DFT-r2SCAN gives 2H-AlP (+1.6% (0001) biaxial strain, out-of-plane dimension fixed) an average nearest-neighbour interatomic distance of 2.392 angstrom, a distance from phosphorus to the closest atom in its first coordination shell of 2.392 angstrom and a longest P–X distance (X = first-shell neighbor) of 2.396 angstrom.
DFT-r2SCAN gives In₆N₂P₃As in P3m1 a V/N of 22.6 A^3/atom.
r2SCAN+SOC predicts that the Lu-In compound LuIn in P4/mmm has a V/N of 24.5 A^3/atom.
DFT-HSE06 predicts that Li2ScGaTe4 in I-4 has a calculated direct band gap of 2.477 eV.
DFT-PBEsol predicts that Sc2SbSe in P4/mmm has a V/N of 22.2 A^3/atom.
PET-OMat-S (machine-learned potential) predicts that ordered In₀.₄Al₀.₆As₀.₆P₀.₄ in R3m (remark: without LO-TO splitting) has a maximum zone-center phonon frequency (no LO-TO splitting) of 436 cm-1.
DFT-PBEsol predicts that ordered Mg₀.₅Cd₀.₅Te in P4̄m2 (+1.5% isotropic strain within the (001) plane) has a V/N of 34.1 A^3/atom.
DFT-PBEsol predicts that the molybdenum silicide Mo₂Si in P6̄2m has a V/N of 14.3 A^3/atom.
SCAN+rVV10 predicts that PdGeS₄ in P1̄ has a calculated energy band gap of 0.71 eV.
DFT-HSE06 gives Y₄AsBiSb₂ in Cmmm (-3.6% isotropic strain within the (001) plane) a V/N of 27.4 A^3/atom.
r2SCAN+rVV10 gives Al₅N₂P₂As in R3m (uniaxial strain ε = -3% along [11̄00]) a V/N of 16.2 A^3/atom.
DFT-r2SCAN predicts that the hafnium platinum silicide HfPtSi in F4̄3m (uniaxial strain ε = -1% along [001]) has a calculated direct band gap of 2.454 eV.
DFT-PBEsol predicts that AlIn₃NP₃ in Cm (+3.6% shear deformation between [001] and [010]) has a lowest zone-center optical phonon frequency (negative if imaginary) of 53.26 cm-1.
MACE-MPA-0 (machine-learned potential) predicts that ordered Ga₀.₂₅Al₀.₇₅P₀.₇₅As₀.₂₅ in R3m has a formation energy per atom of -0.54 eV atom⁻¹.
DFT-PBEsol predicts that ordered Mg₀.₇₅Hg₀.₂₅O in Imm2 has a density ρ of 5.566 g/cm3, an average nearest-neighbour interatomic distance of 2.045 angstrom, a lattice constant a of 3.565 angstrom, a unit cell dimension b of 8.947 angstrom, a length of lattice vector c of 6.313 angstrom and a mean Hg-site bond distance (CN = 5) of 2.280 angstrom.
r2SCAN+rVV10 predicts that the vanadium telluride VTe₂ in P6̄m2 (+2% isotropic strain within the (0001) plane) (remark: without LO-TO splitting) has a maximum zone-center phonon frequency (no LO-TO splitting) of 286 cm-1.
PBEsol+D3 gives ordered Cd₀.₅Zn₀.₅SiAs₂ in I4̄ (+2% isotropic strain within the (100) plane) an E_strained − E_unstrained of 6.638 meV atom⁻¹ and a mean in-plane normal stress in the tension-positive convention of 1.981 GPa.
DFT-PBEsol gives HfK₂BaSe₃S in P1 a calculated direct band gap of 2.813 eV.
WC predicts that La₄SeO₃ in Pm3̄m has a formation energy per atom of -2.44 eV atom⁻¹.
As measured, MgZnO2 (alloy, P63mc) has a band gap of 4.5 eV (film). vdW-DF-C09 gives MgZnO2 in Pmmn a calculated direct band gap of 2.883 eV.
DFT-r2SCAN gives the Ta-Ru-In compound TaRu₂In in Fm3̄m a V/N of 15.8 A^3/atom.
r2SCAN+rVV10 predicts that the Ba-Rh-Zn compound Ba₂Rh₂Zn in R3̄m has a formation energy per atom of -0.30 eV atom⁻¹.
Experimentally, NiSi (Pnma) has a formation enthalpy of -86.1 kJ/mol (298 K). DFT-r2SCAN predicts that MnP-type NiSi in Pnma has a formation energy per atom of -0.48 eV atom⁻¹.
DFT-HSE06 predicts that the Ta-Os-In compound TaOs₂In in Fm3̄m (remark: doubtful) has a calculated energy band gap of 0.26 eV.